Calculated properties

- ordered W0.5Mo0.5O3 (space group Pmn21), 2D slab, 1 monolayer: DFT (PBE) (remark: doubtful) ionisation energy 7.9 eV
- VBrCl (space group Cm), neutral Cl-on-Br antisite, 36-atom cell: optB88-vdW net spin magnetic moment per cell 0.000 Bohr magnetons, largest on-site spin moment 2.571 Bohr magnetons
- TaV (space group P21/m): RPBE DOS near EF (about ±0.2 eV) 1.544 states/eV per atom, average Fermi velocity 3.152 10⁵ m/s
- Ru2Ir intermetallic (space group C2/m): DFT (PBE) DOS near EF (about ±0.2 eV) 0.872 states/eV per atom
- SnGe3Si2N8 (space group Pm), neutral N vacancy defect (site 8 of 8), 28 atoms per supercell: DFT (LDA) (remark: doubtful) net spin magnetic moment per cell 0.374 Bohr magnetons, largest on-site spin moment 0.199 Bohr magnetons
- ordered Zr0.5Ti0.5Si (space group Pmc21): PET-OMat-S (machine-learned potential) K0 140 GPa
- ordered Ta0.5Nb0.5N (space group Imm2): SevenNet-0 (machine-learned potential) formation enthalpy -1.0 eV per atom
- Ag2S (space group Cmcm), (010) surface, 3.7 Å film: DFT (PBE) computed smallest direct gap 2.274 eV; vs experimental value: bulk Ag2S (P21/c): band gap 1.14 eV
- AlIn2PAs2 (space group Cm): MACE-MPA-0 (machine-learned potential) elastic Debye temperature θD 273.9 K
- Hf4ZrCN4 (space group Imm2): PET-MAD-S 1.6 (machine-learned potential) S-wave velocity of the polycrystalline material 3.443 km s⁻¹, elastic Debye temperature θD 496.7 K
- PbGe3Se4, 2D slab: HSE06@PBE (remark: doubtful) CBM depth below vacuum 3.5 eV
- ordered Ga0.5Al0.5Sb (space group Pmc21), (010) face, thickness t = 7.5 Å: DFT (r2SCAN) specific surface energy 0.6 J/m2
- alpha-bismuth, (11-20) face, thickness t = 6.9 Å: optB88-vdW CBM depth below vacuum 4.3 eV
- IrTe2 (space group C2/m), (010) surface, 4.0 Å film: DFT (r2SCAN) (remark: doubtful: it includes the strain energy of another functional's geometry) specific surface energy 0.8 J/m2
- Ca2Cl3Br (space group P-6m2), (11-20) surface, 7.1 Å film: PBE+D3(BJ) (remark: doubtful: it includes the strain energy of another functional's geometry) specific surface energy 0.2 J/m2
- Ga4PAs3 (space group Cm), (010) surface, 6.0 Å film: DFT (PBEsol) CBM depth below vacuum 4.9 eV
- ordered Sn0.125Si0.875C (space group Cm), neutral C vacancy defect (site 1 of 8), 32-site supercell, all Δμ = 0 relative to the elemental phases: SevenNet-0 (machine-learned potential) (remark: doubtful: the cell, or its vacuum, may be too small for this result) formation enthalpy 1.6 eV
- fcc gold: EAM (force field) volume per atom 17 A^3/atom; vs experimental value: volume 16.96 Å³/atom (diffraction)
- ordered Hf0.5Zr0.5O2 (space group Pc): HSE06@PBE computed bandgap 6.0 eV
- WSSe (space group P-3m1): PET-OMat-S+D3(BJ) (machine-learned potential) formation enthalpy -0.7 eV per atom
- indium gallium sulfide InGaS3 (space group Cm), (010) face, thickness t = 7.7 Å: PBE+D3(BJ) ionisation energy 6.1 eV
- zinc cadmium aluminum oxide ZnCdAl4O8 (space group Amm2): DFT (PBEsol) (remark: doubtful) hole effective mass mh* harmonically averaged over directions 1.868 m0
- hexagonal graphite (carbon), 2D slab, N = 4 layers: rev-vdW-DF2 cleavage energy 0.4 J/m2
- cubic SrTiO3 (space group Pm-3m), In substituting for Ti, 25% In: WC (remark: doubtful) net spin magnetic moment per cell 0.135 Bohr magnetons, largest on-site spin moment 0.011 Bohr magnetons
- 6R-calcium disilicide, (11-20) face, thickness t = 7.7 Å: DFT (PBEsol) specific surface energy 1.0 J/m2
- hafnium carbide Hf8C5 (space group R-3m): WC (remark: doubtful: it includes the strain energy of another functional's geometry) formation enthalpy -0.8 eV per atom
- Al3GaP3As (space group Pmm2): HSE06@PBE computed largest Eg near the Fermi energy 2.103 eV, computed highest occupied to lowest unoccupied eigenvalue gap 2.103 eV
- YGa2 intermetallic (space group P6/mmm), neutral Ga-on-Y antisite, 24 atoms per supercell: DFT (PBE) DOS near EF (about ±0.4 eV) 0.464 states/eV per atom
- hexagonal GaTe (space group P63/mmc), sheet, 1 layer: HSE06@PBE computed bandgap 2.1 eV; vs experimental value: GaTe (P63/mmc): smallest direct gap 1.45 eV (film, optical transmission)
- Mg6TeSeO12 (space group R-3): MACE-MPA-0+D3(BJ) (machine-learned potential) volume per atom 11 A^3/atom
- tantala (space group Cmmm), (010) face, thickness t = 13.1 Å: WC CBM depth below vacuum 4.8 eV; vs experimental value: Ta2O5 (phase not stated): electron affinity 3.3 eV
- Al2CS (space group R3m), (11-20) face, thickness t = 6.9 Å: rVV10 CBM depth below vacuum 3.8 eV